Computed values

Experiment gives Si0.5Ge0.5 (alloy, amorphous) an optical gap of 1.45 eV (film, hydrogenated a-Si,Ge:H, about 50 at.% Ge, glow discharge, Tauc plot). SiGe [R-3m] (+2% biaxial strain in the (0001) plane, other dimensions held) was studied in HSE06 hybrid DFT, where its calculated electronic band gap equals 0.78 eV.

When MgCl2 (R-3m) is measured, the band gap is 9.2 eV. β-MgCl2 [P-3m1] was studied in rVV10, where its calculated electronic band gap equals 5.11 eV.

A 2D slab of Pt3S3Te2Se (+2% biaxial strain in its plane) was studied in HSE06 hybrid DFT, where its calculated electronic band gap equals 1.81 eV.

Within r²SCANh, rhombohedral Sr2BN2Br [R-3m] (-1% biaxial strain in the (0001) plane) is found to have a calculated electronic band gap of 3.66 eV.

Within HSE06@PBE, monoclinic CdZn3F8 [C2/m] is found to have a calculated electronic band gap of 5.62 eV.

NbMnB4 [Pmmm] was studied in SCAN, where its calculated electronic band gap equals 0.00 eV.

Within DFT (PBEsol), trigonal PbHgS2 [P3m1] (on the lattice of PbCdS2) is found to have a calculated electronic band gap of 0.65 eV.

When CsCl (CsCl type, Pm-3m) at ambient pressure is measured, the band gap is 8.3 eV (mostly low-temperature values). Within r2SCAN meta-GGA, rock-salt cesium chloride [Fm-3m] (at 2 GPa) is found to have a calculated electronic band gap of 5.70 eV.

A 2D slab of HfZrNb2Se8 (on the lattice of HfZrTi2Se8) was studied in DFT-LDA, where its calculated electronic band gap equals 0.00 eV.

Within HSE06@PBE, orthorhombic Cs2Pb2Cl3I3 [Pmm2] is found to have a calculated electronic band gap of 2.42 eV.

Within HSE06@PBE, monoclinic InAlO3 [C2/m] is found to have a calculated electronic band gap of 3.81 eV.

trigonal InGaPAs [P3m1] was studied in PBE0, where its calculated electronic band gap equals 1.05 eV.

trigonal LiAu2 [P-3m1] (+3.6% biaxial strain in the (0001) plane, other dimensions held) was studied in DFT-LDA, where its calculated electronic band gap equals 0.00 eV.

Within HSE06@PBE, triclinic AgHZnP2O7 [P-1] is found to have a calculated electronic band gap of 4.45 eV.

WMo3Te8 [Imm2] was studied in DFT-LDA, where its calculated electronic band gap equals 0.72 eV.

Within HSE06@PBE, tetragonal HfZrO4 (HZO) [P-4m2] is found to have a calculated electronic band gap of 6.29 eV.

Within HSE06@PBE, a 2D slab of ZnAl2S4 (zinc thioaluminate) is found to have a calculated electronic band gap of 2.63 eV.

When GaAl2N3 (alloy, P63mc) is measured, the band gap is 4.87 eV (film, optical transmittance and reflectance). Within DFT (PBEsol), monoclinic GaAl2N3 [Cm] (-0.75% biaxial strain in the (010) plane) is found to have a calculated electronic band gap of 3.36 eV.

Within r2SCAN meta-GGA, rhombohedral PbNb2O6 (lead metaniobate) [R3] (-0.5% biaxial strain in the (0001) plane) is found to have a calculated electronic band gap of 3.02 eV.

Within HSEsol, orthorhombic Sn4SSe2Te [Pmm2] (+2% biaxial strain in the (001) plane, other dimensions held) (remark: doubtful: the step to a band edge, which was taken from another method's bands, may not hold here) is found to have a calculated electronic band gap of 0.00 eV.

monoclinic Si2GeN4 [P21/m] (+1% uniaxial strain along [010]) was studied in DFT (PBEsol), where its calculated electronic band gap equals 3.52 eV.

Within GLLB-SC, orthorhombic ZnGePAs [I212121] (+2% uniaxial strain along [010], other dimensions held) is found to have a calculated electronic band gap of 0.87 eV.

Within HSE03, monoclinic YInSc8Ga2N12 [C2/m] is found to have a calculated electronic band gap of 1.30 eV.

As measured, Mo2S3Se (alloy, P63/mmc) has an optical gap of 1.79 eV (1 layer, photoluminescence). Within HSE06 hybrid DFT, trigonal Mo2S3Se [P3m1] is found to have a calculated electronic band gap of 1.26 eV.

Within DFT-LDA, monoclinic PdPtGeSi [Pm] (at 5 GPa) is found to have a calculated electronic band gap of 0.00 eV.

In the lab, unstrained InGaP2 (R3m) shows a band gap of 1.8 eV (spontaneously ordered sample, approximate value). Within DFT (PBE), CuPt-ordered InGaP2 (-2% biaxial strain in the (0001) plane) is found to have a calculated electronic band gap of 0.62 eV.

Within DFT (PBEsol), monoclinic Pb2ZrGeN4 [Cm] (at 5 GPa) is found to have a calculated electronic band gap of 1.63 eV.

monoclinic Zn2HfSnO6 [P21/c] was studied in HSE06@PBE, where its calculated electronic band gap equals 4.20 eV.

In the lab, unstrained RbBr (rock salt, Fm-3m) shows a band gap of 7.2 eV (mostly low-temperature values). RbBr [Fm-3m] (on the lattice of RbCl) was studied in HSE06 hybrid DFT, where its calculated electronic band gap equals 5.81 eV.

Within HSE06 hybrid DFT, monoclinic CrNbAs2Cl2 [P2/m] is found to have a calculated electronic band gap of 0.00 eV.

In experiments on GaAl3N4 (alloy, P63mc), the band gap is 5.2 eV (film, doped, 295 K, photoluminescence). Within DFT-LDA, monoclinic GaAl3N4 [Pm] (Pm order with 33% unlike pairs) is found to have a calculated electronic band gap of 3.61 eV.

monoclinic Cd2GeSiN4 [Pc] (on the lattice of Cd2SnSiN4) was studied in HSE06@PBE, where its calculated electronic band gap equals 1.69 eV.